* Zn2SnGeS6 in R3: r2SCAN+D3(BJ) atomic volume 20.0 Å3/atom
* Co1 Hf3 Sb2 Ti3 in P-62m: SG4 computed E_gap 0.00 eV
* Br6 Mg1 Sb1 Tl1 in P312: r²SCAN effective mass of electrons 1.11 m0
* C5H4N2O3Te2 in P-1: HSE06+D3(BJ) (remark: doubtful) effective mass of electrons 2.10 m0
* NpRu2Si2 in I4/mmm: LDA net magnetic moment μ 0.68 Bohr magnetons per atom
* As1 B4 P3 in I-42m, under uniaxial strain of -3% in the [001] direction, other dimensions fixed: GLLB-SC computed direct band gap 1.308 eV
* Ag3 C6 Cs1 K2 in C2/m: r²SCAN (remark: doubtful) effective mass of electrons 0.52 m0
* C2H10BN in P2_1/c: HSE06+D3 a 6.866 angstrom, b lattice parameter 5.702 angstrom, unit-cell edge length c 11.96 angstrom, calculated density 0.868 g cm⁻³, average nearest-neighbor distance 1.116 angstrom, β angle of the conventional unit cell 105.5 degrees [measured: a = 7.045, b = 5.837, c = 12.233 Å (single crystal, 150 K, single-crystal X-ray diffraction, on the paper's own axes)]